formula; space group; system; theory; volume [Å³ per atom]; measured
PtS₄Zr; P2/m; -3% equibiaxial strain in (100); PET-OMAD-S+D3(BJ) (machine-learned potential); 17.8; -
Hf₂MnO₆Zn; R3; -; PBE; 12.1; -
greenockite (CdS); -; +2.4% equibiaxial strain in (112̄0); PBEsol; 25.4; unstrained CdS (P63mc): volume = 25.12 Å³/atom (diffraction)
Cd₃STe₅Zn₃; Cm; -0.5% equibiaxial strain in (001); PBEsol; 29.0; -
ordered TiS₀.₅Se₀.₇₅Te₀.₇₅; P3m1; -; rVV10; 24.3; -
Al₂N₇Sc₅; R3̄m; +1% equibiaxial strain in (0001); PET-OMat-S (machine-learned potential); 10.8; -
ordered Sn₀.₁Si₀.₄Ge₀.₅; Imm2; -; PET-OMat-S (machine-learned potential); 23.3; -
Al₂CCdSi; P3m1; at p = 3 GPa; LAK; 17.1; -
TaReS2Te2; Imm2; +1.5% biaxial strain in the (010) plane; r2SCAN; 23.5; -
YInN2; R-3m; -; MACE-MPA-0 (machine-learned potential); 13.9; -
ordered SnSi₁.₅Ge₀.₅C₂; P3m1; -1.5% equibiaxial strain in (0001); rev-vdW-DF2; 14.2; -
ordered PbHf₀.₅Zr₀.₅O₃; I4mm; -; PBEsol; 14.2; -
BeBrCl; Ima2; uniaxial strain ε = +2% along [001]; PET-OMat-S+D3(BJ) (machine-learned potential); 24.6; -
rutile WO2; P42/mnm; +1.6% biaxial strain in the (001) plane; SCAN; 11.2; unstrained WO2 (P21/c): volume = 11.09 Å³/atom (diffraction)
NbS₄W; P6̄m2; -; PBE+D3(BJ); 18.0; -
CaO₆Ta₂; P4₂/mnm; +0.8% equibiaxial strain in (100); CHGNet 0.3.0 (machine-learned potential); 13.0; unstrained CaO6Ta2 (Pnma): volume = 12.41 Å³/atom (diffraction)